r²SCAN predicts that GeTiO4 in No. 9 (+1% biaxial strain parallel to (100)) (remark: doubtful) has a cell length a of 5.599 Å, a b lattice parameter of 9.576 Å and a cell length c of 9.228 Å.
r²SCAN+D3(BJ) gives Ag2CdHfSe2Te2 in No. 42 a V/N of 30.1 Å^3/atom.
r²SCAN predicts that Cu3PS4 in Pmn21 (+1.6% biaxial strain in the (001) plane, other dimensions held) has a frequency of the lowest Γ-point optical mode (negative values denote imaginary frequencies) of 67.20 cm^-1.
PBEsol predicts that La3Ga in No. 139 (remark: without LO-TO splitting) has a highest Γ-point phonon frequency of 110 cm^-1.
PBEsol gives RuCu8 in No. 139 (at a pressure of 12 GPa) a D(E) averaged from about 0.2 eV below to about 0.2 eV above EF of 0.643 states/eV per atom.
r²SCAN gives PbZn2Te3 in No. 44 a V/N of 33.9 Å^3/atom.
SG4 predicts that In2AlP2As in No. 119 has a conduction-band effective mass of 0.08 m_e.
GAM predicts that InGaSb2O8 in P-1 (remark: doubtful: it includes the strain energy of another functional's geometry) has an alloy formation enthalpy from the P21/c parent compounds GaSbO4 and InSbO4 of 12.15 meV atom⁻¹.
rev-vdW-DF2 predicts that Ge2Sb2Se5 in No. 160 (remark: doubtful: the gap is so narrow that the bands may be crossed or inverted) has a computed bandgap of 0.07 eV.
DSH predicts that KAgF6 in No. 166 (at a pressure of 1.5 GPa) has a computed bandgap of 6.17 eV.
r²SCAN predicts that fluorite-type LuH2 (+3% [001]/[110] shear strain) has a resistivity ρ at 300 K of 13.8 μΩ-cm. Measurements on unstrained LuH2 (cubic fluorite, Fm-3m) find a resistivity of 9.3 μΩ cm (295 K, four-probe resistivity).
PET-MAD-S 1.6+D3(BJ) (machine-learned potential) predicts that SrAl2O4 in No. 227 has a V/N of 11.5 Å^3/atom. When SrAl2O4 (P21) is measured, the volume is 13.71 Å³/atom (diffraction).
PET-OMAD-S (machine-learned potential) predicts that AgF in P63/mmc has a V/N of 13.6 Å^3/atom. In experiments on AgF (Fm-3m), the volume is 14.89 Å³/atom (diffraction).
PET-MAD-S 1.6 (machine-learned potential) gives TiSi2C3 in No. 25 an isotropic shear modulus μ (Hill approximation) of 108.0 GPa, a Hill-averaged Young's modulus of 274.4 GPa, a VRH Poisson's ratio of 0.271, a longitudinal sound velocity vl (polycrystalline) of 9.964 km s⁻¹, a transverse elastic wave velocity in the polycrystal of 5.588 km s⁻¹ and a Debye temperature derived from elastic moduli of 827.3 K.
r²SCAN+SOC gives HfPdCuGe2 in No. 119 a ΔHf of -0.37 eV/atom.
PBEsol predicts that PtAu4 in No. 87 (+0.75% biaxial strain parallel to (100)) (remark: without LO-TO splitting) has a highest Γ-point phonon frequency of 145 cm^-1.
HSE06 gives BaSr in Pmmn a D(E) averaged from about 0.2 eV below to about 0.2 eV above EF of 1.066 states/eV per atom and an average vF of 2.233 10⁵ m/s.
rev-vdW-DF2 predicts that BaZnO2 in Cmcm has a computed bandgap of 2.25 eV.
PBEsol predicts that MnCo3 in Pm-3m has a total magnetic moment per atom of 0.34 μ_B/atom. As measured, Co0.75Mn0.25 (alloy, Fm-3m) has a saturation moment per atom of 0.5 μB (magnetisation).
LDA (VWN) gives VCo2Al in No. 225 a computed bandgap of 0.00 eV.
HISS gives Ti3Cu4 in No. 139 (ε_[001] = +0.5%, uniaxial) a V/N of 13.8 Å^3/atom. Experiment gives unstrained Ti3Cu4 (I4/mmm) a volume of 13.86 Å³/atom (diffraction).
PET-OMAD-S (machine-learned potential) predicts that Sc3Sb2 in No. 166 has an isotropic shear modulus μ (Hill approximation) of 33.88 GPa, a Hill-averaged Young's modulus of 84.03 GPa, an elastic stiffness coefficient c11 of 88.99 GPa, an elastic stiffness coefficient c12 of 28.26 GPa, an elastic stiffness coefficient c13 of 36.74 GPa and an elastic stiffness coefficient c33 of 107.3 GPa.
r²SCAN predicts that ZnN6 in No. 5 (-0.8% biaxial strain parallel to (001)) has a V/N of 13.9 Å^3/atom.
HISS gives Ti2ZnN in No. 63 a V/N of 12.4 Å^3/atom.
HSE06 predicts that Al2AsSb in No. 160 (ε_[0001] = +2%, uniaxial) has a computed bandgap of 1.07 eV.
CAM-B3LYP predicts that CsHF in No. 12 (ε_[100] = -1.5%, uniaxial) has a computed bandgap of 10.25 eV.
PBEsol gives Hf3Zn2Sn in P4/mmm a V/N of 18.6 Å^3/atom.
r²SCAN predicts that RbLi2InBr5Cl in No. 1 (at a pressure of 1 GPa) has a V/N of 30.2 Å^3/atom.
HSE06 gives Mn4Fe2Si3Ge3 in Imm2 (remark: doubtful) a V/N of 16.2 Å^3/atom.
HSE06+D3(BJ) predicts that InGaS3 in No. 36 (ε_[100] = -2%, uniaxial) (remark: without LO-TO splitting) has a highest Γ-point phonon frequency of 408 cm^-1.
r²SCAN gives TiNH in No. 216 (in the unit cell of ZrNH) a computed bandgap of 0.67 eV.
SevenNet-0 (machine-learned potential) gives LuRhH6 in R-3m a frequency of the lowest Γ-point optical mode (negative values denote imaginary frequencies) of -73.24 cm^-1.